1. Cs₆ZnTl₆Ge₆ (R-3): DFT (r2SCAN) net magnetization 0.00 μB per atom
2. Mo₄O₁₁F (Pc): r2SCAN+U bulk modulus K 35 GPa
3. Li₂V₂SeS₃ (Pmc2₁): r2SCAN+rVV10 G 54 GPa, modulus of elasticity 127 GPa
4. CaSn₂O₅ (Cmcm): DFT (r2SCAN) r2SCAN-BTE phonon thermal conductivity at 300 K, maximised over all directions 5.27 W/m·K
5. NiSi(BO3)2 (R-3), (10-14) surface: r2SCAN+U E_surf 0.97 J/m²
6. SiI₂ (P-3m1): r2SCAN+rVV10 bulk modulus K 19 GPa
7. Mg₄CdS₅ (P3m1): r2SCAN, quasi-harmonic to first order direction-averaged linear expansion coefficient αL(300 K) computed with the r2SCAN functional 5.0 ppm/°C, mean αL (r²SCAN, 300–1000 K) 6.0 ppm/°C, mode-averaged Grüneisen parameter at 300 K calculated with the r²SCAN functional 0.56, constant-volume thermal pressure coefficient at 300 K from the r2SCAN functional 0.88 MPa/K
8. CaFe3Ti4O12 (Im-3): r2SCAN+U, with HSE06's ε∞ ω_max(Γ) with LO–TO splitting 774 1/cm, maximum refractive index n over all polarization directions 2.40
9. Hg₂SiTe₄ (I-4): hybrid DFT (HSE06) calculated direct gap Eg^dir 1.26 eV
10. Tm₅AsS₅ (C2/m): DFT (r2SCAN) root mean square Fermi velocity 7.65 10⁵ m/s, intermediate plasma frequency ωp normalized to the smallest ωp 1.2
11. beta-AgBiSe₂: hybrid DFT (HSE06) atomic volume 24.9 Å3/atom; vs experiment: volume 24.77 Å³/atom (diffraction)
12. Sr₂Pd₉Sb₃ (C2/c): DFT (r2SCAN) G 33 GPa, modulus of elasticity 88 GPa
13. SiO₂ (Cc): DFT (PBEsol) crystallographic density Dx 2.17 g/cm3, signed distance to the hull of all other phases (positive above) -318 meV atom⁻¹; vs experiment: density 2.27 g/cm³ (low tridymite (monoclinic), 293 K)
14. 2H-CuAlO₂ (P6₃/mmc): DFT (r2SCAN) degree of cancellation of the positive thermal expansivity contribution by negative-γ phonon modes at T = 300 K (r2SCAN meta-GGA) 0.00 %, αV/3 at 300 K (r2SCAN, full QHA) 6.6 ppm/°C; vs experiment: CuAlO2 (delafossite, R-3m): linear thermal expansion coefficient 4.1 10⁻⁶/K (along c)
15. LiAl3GeSb2 (Imm2): DFT (r2SCAN) calculated electronic band gap 0.91 eV
16. AgHg₂PO₄ (Pbam): DFT (r2SCAN) crystallographic density Dx 8.02 g/cm3, signed distance to the hull of all other phases (positive above) -28 meV atom⁻¹, cohesive energy Ec 3.63 eV/atom